tetragonal ordered Nb0.75Ta0.25Co3 [P4/mmm]
functional: WC
DOS near E_F (about ±0.4 eV): 1.086 states/eV per atom

orthorhombic Sr2Cu3InO7 [Pmmm], +2% strain along [001], no Poisson relaxation
functional: PBE
DOS near E_F (about ±0.4 eV): 0.259 states/eV per atom
strain energy E_s: 2.402 meV/atom
stress along the uniaxial loading direction (positive for tension): 2.957 GPa

trigonal Sn4C9Si3 [P3m1], (0001) plane strained biaxially by +2.4%
functional: r2SCAN+SOC
DOS near E_F (about ±0.4 eV): 0.147 states/eV per atom

orthorhombic CoWP [Pnma]
functional: SCAN
DOS near E_F (about ±0.4 eV): 0.511 states/eV per atom

monoclinic ordered Hf1.5Ti0.5NbN3 [C2/m], -3% axial strain in the [001] direction
functional: TPSS
DOS near E_F (about ±0.4 eV): 0.352 states/eV per atom

Ba4SbNbS8 [C2/m], +1.2% uniaxial strain along [010]
functional: PBE
DOS near E_F (about ±0.4 eV): 0.187 states/eV per atom
strain energy E_s: 1.066 meV/atom
stress along the uniaxial loading direction (positive for tension): 0.936 GPa

monoclinic TaWSSe3 [Pm], +3% axial strain in the [100] direction
functional: TPSS
DOS near E_F (about ±0.4 eV): 0.322 states/eV per atom

TiTaNb5N7 [I4mm]
functional: PBEsol
DOS near E_F (about ±0.4 eV): 0.448 states/eV per atom

trigonal W3ZrS4Te4 [P3m1]
functional: PBE+D3(BJ)
DOS near E_F (about ±0.4 eV): 0.286 states/eV per atom

tetragonal MoRe2O9 [P4/mmm]
functional: WC
DOS near E_F (about ±0.4 eV): 0.170 states/eV per atom

tetragonal V2Al5 [P4/mbm], -1% axial strain in the [100] direction
functional: LDA
DOS near E_F (about ±0.4 eV): 0.597 states/eV per atom

orthorhombic WCr2B3 [Amm2], (001)-plane biaxial strain: +2%, cell clamped out of plane
functional: PBEsol
DOS near E_F (about ±0.4 eV): 0.687 states/eV per atom
strain energy E_s: 16.12 meV/atom
mean biaxial stress (tension positive): 13.96 GPa

trigonal ordered W0.5Mo0.5Al5 [P312], at p = 16 GPa
functional: MS2
DOS near E_F (about ±0.4 eV): 0.159 states/eV per atom

orthorhombic VNbO4 [Pmma], -3% axial strain in the [010] direction
functional: PBE
DOS near E_F (about ±0.4 eV): 0.424 states/eV per atom
spin polarization near the Fermi level: 49.36 %
maximum atom-resolved spin moment: 1.073 Bohr magnetons
strain energy E_s: 9.594 meV/atom
stress along the uniaxial loading direction (positive for tension): -5.461 GPa

SnWS2Se2 [P3m1]
functional: LDA
DOS near E_F (about ±0.4 eV): 0.265 states/eV per atom

CsErSe4 [P4/nbm], -1.6% uniaxial strain along [001]
functional: PBEsol
remark: not the ground state
DOS near E_F (about ±0.4 eV): 0.906 states/eV per atom
spin polarization near the Fermi level: -77.97 %
maximum atom-resolved spin moment: 2.648 Bohr magnetons
strain energy E_s: 1.144 meV/atom
stress along the uniaxial loading direction (positive for tension): -0.909 GPa

hexagonal TaVC2 [P-6]
functional: r²SCAN
DOS near E_F (about ±0.4 eV): 0.426 states/eV per atom

monoclinic PdCrO2 [C2/m], (001) plane strained biaxially by +1.5%
functional: PBE
DOS near E_F (about ±0.4 eV): 0.316 states/eV per atom
maximum atom-resolved spin moment: 2.664 Bohr magnetons
strain energy E_s: 3.508 meV/atom
mean biaxial stress (tension positive): 3.513 GPa
observed: unstrained PdCrO2 (delafossite, R-3m): ordered moment = 2.2 μB (single crystal, for Cr, 2 K, single-crystal neutron diffraction)

rhombohedral Be3MnAu3Hg [R3], (0001) plane strained biaxially by +3%
functional: PBEsol
DOS near E_F (about ±0.4 eV): 0.368 states/eV per atom
maximum atom-resolved spin moment: 3.719 Bohr magnetons
mean biaxial stress (tension positive): 5.225 GPa

hexagonal La7Pd3 [P6_3mc]
functional: PBE
DOS near E_F (about ±0.4 eV): 1.256 states/eV per atom

B2NP [P3m1], at 3 GPa
functional: PBE+D3(BJ)
DOS near E_F (about ±0.4 eV): 0.215 states/eV per atom

orthorhombic PdCo2B [Pnma]
functional: PBEsol
DOS near E_F (about ±0.4 eV): 0.981 states/eV per atom
spin polarization near the Fermi level: -57.24 %
maximum atom-resolved spin moment: 1.198 Bohr magnetons

rhombohedral ThCo3 [R-3m], (0001) plane strained biaxially by +0.5%
functional: optB88-vdW
DOS near E_F (about ±0.4 eV): 1.471 states/eV per atom
spin polarization near the Fermi level: -9.03 %
maximum atom-resolved spin moment: 0.365 Bohr magnetons

monoclinic RuCo2NiSi8 [C2/m], (010) plane strained biaxially by +1%
functional: PBE
remark: doubtful: the average over energy may be far from the value at the Fermi level itself, and can even change the other way
DOS near E_F (about ±0.4 eV): 0.376 states/eV per atom